First-principles data

Y<sub>4</sub>AsP<sub>2</sub> (I4/mmm, tetragonal) by r2SCAN -> energy of formation -1.53 eV per atom
ThGeTe (P4/nmm, tetragonal) by PBE -> energy of formation -0.96 eV per atom
Fe2VAl (P4/mmm) by r2SCAN -> energy of formation -0.19 eV per atom
rock-salt argentous fluoride by PBE -> energy of formation -0.93 eV per atom [lab value: formation enthalpy -205 kJ/mol (at 298 K, from a thermochemical table)]
WFe<sub>4</sub>CoAl<sub>4</sub> (P4/mmm, tetragonal) by r2SCAN -> energy of formation -0.22 eV per atom
Ca<sub>2</sub>MnI<sub>6</sub> (R-3, rhombohedral) by r2SCAN+rVV10 -> energy of formation -1.49 eV per atom
KFeSc<sub>2</sub>S<sub>5</sub> (P3m1, trigonal) by r2SCAN -> energy of formation -1.61 eV per atom
Li<sub>2</sub>SrEuP<sub>2</sub> (P-3m1, trigonal) by r2SCAN -> energy of formation -1.16 eV per atom
Eu<sub>2</sub>InTaO<sub>6</sub> (P2<sub>1</sub>/c, monoclinic) by r2SCAN -> energy of formation -2.94 eV per atom
RhPt<sub>3</sub>Zn<sub>4</sub> (I4/mmm, tetragonal) by r2SCAN -> energy of formation -0.60 eV per atom
W<sub>3</sub>O<sub>4</sub>Cl<sub>8</sub> (P1, triclinic) by r2SCAN -> energy of formation -1.54 eV per atom
HfZr<sub>2</sub>O<sub>6</sub> (C2/m, monoclinic) by r2SCANh -> energy of formation -3.71 eV per atom
NaSbTeSe (Pm, monoclinic) by HSE06+D3 -> energy of formation -0.62 eV per atom
Pb3(PF6)F5 (P1) by r2SCAN+rVV10 -> energy of formation -2.73 eV per atom
TlSe-type thallium indium sulfide by r2SCANh -> energy of formation -0.70 eV per atom
Rb<sub>2</sub>KVF<sub>6</sub> (P2<sub>1</sub>/c, monoclinic) by r2SCAN+U -> energy of formation -3.17 eV per atom